Computed values

formula & space group & experimental value & method & result \\
\hline
Re2OF8 & C2/m & - & r²SCAN+rVV10 & d_NN(Re–F) 1.83 Å; d_NN(Re–O) 1.84 Å \\
CaAu2Si & Cmcm & - & DFT-r2SCAN & resistivity × MFP, worst axis 14.7 ×10⁻¹⁶ Ω m² \\
TiPt2Cu2 & C2/m & - & DFT-r2SCAN & N_3d(E_F) of Ti in states/(eV·Ti atom) 0.85; N_5d(E_F) of Pt in states/(eV·Pt atom) 0.28; N_3d(E_F) of Cu in states/(eV·Cu atom) 0.10 \\
K2U2HfTe6 & C2/m & - & r²SCAN+rVV10 & ΔH_f -1.14 eV per atom \\
SrP2 & P21/m & SrP2 (P21/c): band gap = 1.3 eV (UV-vis spectroscopy) & DFT-HSE06 & calculated energy gap 0.00 eV \\
V2Ni5Pt5 & C2/m & - & DFT-r2SCAN & saturation magnetization 0.080 T; electron spin polarisation at ε_F -48 % \\
NiPd4Ag2 & Cmmm & - & DFT-r2SCAN & principal component of the electric field gradient at the nickel site 3.30 ×10²¹ V/m²; (V_xx − V_yy)/V_zz at the Ni site 0.00; abs(C_Q) for Ni 12.9 MHz; highest Ni NQR frequency 6.46 MHz; principal component of the electric field gradient at the silver site 1.01 ×10²¹ V/m²; (V_xx − V_yy)/V_zz at the Ag site 0.70 \\
PtIn8O8 & Fm-3m & - & DFT-r2SCAN & G-modulus 48.4 GPa; E 129 GPa; Poisson coefficient 0.34; ρ 7.64 g/cc; hydrostatic bulk modulus 132 GPa; universal anisotropy factor A_U 1.1 \\
Rb2LiPbBr5 & Cmc21 & - & r²SCAN shifted to the HSE06 gap+SOC & n (E ∥ a, λ = 589 nm) 1.97; n (E ∥ b, λ = 589 nm) 1.98; refractive index along the c axis at 589 nm 1.91 \\
Bi2S2BrCl & Pmm2 & - & DFT-HSE06 & calculated E_g^dir 2.30 eV; calculated E_gap with SO coupling 1.43 eV; calculated spin-orbit-corrected direct band-gap energy 1.72 eV \\
SrSe2 & I4/mcm & - & DFT-HSE06 & calculated E_g^dir 2.49 eV; calculated E_gap with SO coupling 1.48 eV \\
Ba4Sb2SiS11 & Cmc21 & - & r²SCAN+rVV10 & valence-band separation E_v1 − E_v2 0.10 eV \\